First-principles data

When tetragonal Ir2CoAl4 [P4/mmm] (using the Cu2CoAl4 cell parameters) is calculated with DFT-PBEsol, the bulk modulus is 223 GPa.
When orthorhombic Fe3PtPd4 [Pmmm] is calculated with PET-OMat-S (machine-learned potential), the bulk modulus is 142 GPa.
We ran DFT-r2SCAN on tetragonal BaCa3S4 [P4/mmm] (using the BaSr3S4 cell parameters) and found that its bulk modulus is 32 GPa.
We ran DFT-r2SCAN on hexagonal LaZnGe [P6_3/mmc] (using the CaZnGe cell parameters) and found that its bulk modulus is 99 GPa.
When Sc2TaCo [Imm2] is calculated with PET-OMat-S (machine-learned potential), the bulk modulus is 92 GPa.
We ran DFT-PBEsol on monoclinic Al5Ga3N4As4 [Cm] and found that its bulk modulus is 96 GPa.
Measurements on ZnSe (F-43m) find a bulk modulus of 62.4 GPa. We ran PET-MAD-S 1.6+D3(BJ) (machine-learned potential) on rhombohedral zinc selenide [R3m] and found that its bulk modulus is 63 GPa.
We ran MACE-MPA-0 (machine-learned potential) on orthorhombic Ba4TiRuO8 [Cmmm] and found that its bulk modulus is 95 GPa.
When tetragonal Ti4Ag3 [I4/mmm] is calculated with MACE-MPA-0 (machine-learned potential), the bulk modulus is 116 GPa.
We ran SevenNet-0 (machine-learned potential) on tetragonal CdAc2O4 [I4/mmm] (using the MgAc2O4 cell parameters) and found that its bulk modulus is 172 GPa.
We ran MACE-MPA-0 (machine-learned potential) on tetragonal LiAgAl2Se4 [I-4] and found that its bulk modulus is 41 GPa.
When monoclinic TaPt7 [C2/m] is calculated with GFN1-xTB (tight binding), the bulk modulus is 199 GPa.
When monoclinic Ba3Pd2P4 [C2/m] is calculated with DFT-PBEsol, the bulk modulus is 74 GPa.
When FeCu2Au [R-3m] is calculated with PET-OMat-S (machine-learned potential), the bulk modulus is 142 GPa.
When rhombohedral Ba4Se3 [R-3m] is calculated with DFT-r2SCAN, the bulk modulus is 27 GPa.
We ran MACE-MPA-0 (machine-learned potential) on tetragonal LuAg2O4 [I4_1/a] and found that its bulk modulus is 152 GPa.